DFT results

We ran GGA-PBE on SnGe2N4 (Pm) (uniaxial [100] strain of -0.75%) and found that its strain energy per atom is 0.363 meV atom⁻¹ and its uniaxial stress (+ tensile, − compressive) is -0.968 GPa. We ran HSE06@PBE on RbAsF6 (R-3) and found that its calculated direct band gap is 8.178 eV. When Sn3GeSe8 (P2/m) is calculated with PBE+D3, the calculated bandgap energy is 0.16 eV. When Zn2SSe (P-4m2) is calculated with HSE, the calculated direct band gap is 2.305 eV. We ran GGA-PBE on β-SiC (remark: doubtful: it includes the strain energy of another functional's geometry) and found that its formation enthalpy is -0.27 eV/atom. In experiments on it, the formation enthalpy is -66.9 kJ/mol (cubic, 298 K). When α-SnTe is calculated with DFT-LDA, the density is 6.749 g/cm3, the mean distance to the closest neighbouring atom is 3.111 Å, the cell length a is 4.409 Å, the length of lattice vector c is 10.80 Å and the mean Sn-site bond distance (CN = 6) is 3.118 Å. As measured, SnTe (Fm-3m) has a density of 6.45 g/cm³ (298 K). When Ba3ZnP2Se (P4/mmm) is calculated with MACE-MPA-0 (machine-learned potential), the formation enthalpy is -1.20 eV/atom. We ran r²SCAN on intermetallic PtAg4 (Im-3m) and found that its formation enthalpy is 0.40 eV/atom. When ScInSi2O7 (C2) (+1.5% shear strain between [010] and [001]) is calculated with GGA-PBEsol, the mean distance to the closest neighbouring atom is 1.719 Å, the shortest O nearest-neighbour distance is 1.621 Å and the longest center-to-vertex distance in the O coordination polyhedron is 1.648 Å. When Cd2SO (P4/mmm) ((110)-plane biaxial strain: -0.5%) is calculated with GGA-PBEsol, the average DOS within approximately ±0.2 eV of the Fermi level is 0.012 states/eV per atom, the strain energy per atom is 0.474 meV atom⁻¹ and the ⟨σ∥⟩ (tension positive) is -0.936 GPa. When intermetallic SrSnBi2 (I4/mmm) (uniaxial [110] strain of +1.6%) is calculated with BLYP (remark: doubtful: it relaxed to a cell whose proportions differ from the given one's by over 8%), the average DOS within approximately ±0.2 eV of the Fermi level is 0.439 states/eV per atom, the strain energy per atom is 0.761 meV atom⁻¹ and the uniaxial stress (+ tensile, − compressive) is 0.428 GPa. When NaCl-type AlAs ((001)-plane biaxial strain: -1.5%) is calculated with GFN1-xTB (tight binding), the average volume per atom is 16.1 Å³ per atom. In the lab, unstrained AlAs (F-43m) shows a volume of 22.67 Å³/atom (diffraction). We ran GGA-PBE on intermetallic Pt3CuAl4 (R3) and found that its formation enthalpy is -0.83 eV/atom. When Na2Te (sodium telluride) (Fm-3m) is calculated with GGA-PBE, the density is 2.933 g/cm3, the mean distance to the closest neighbouring atom is 3.172 Å, the cell length a is 7.326 Å and the mean Na-site bond distance (CN = 4) is 3.172 Å. In experiments on it, the density is 2.9 g/cm³ and a = 7.32 Å (CaF2 type). We ran rev-vdW-DF2 on Sn3SSe5 (P3m1) and found that its density is 5.617 g/cm3, its mean distance to the closest neighbouring atom is 2.716 Å, its cell length a is 3.836 Å, its length of lattice vector c is 18.17 Å and its mean Sn-site bond distance (CN = 6) is 2.721 Å. We ran GGA-PBEsol on ZnSO4 (I-4) (remark: without LO-TO splitting) and found that its highest Γ-point phonon frequency is 1064 1/cm.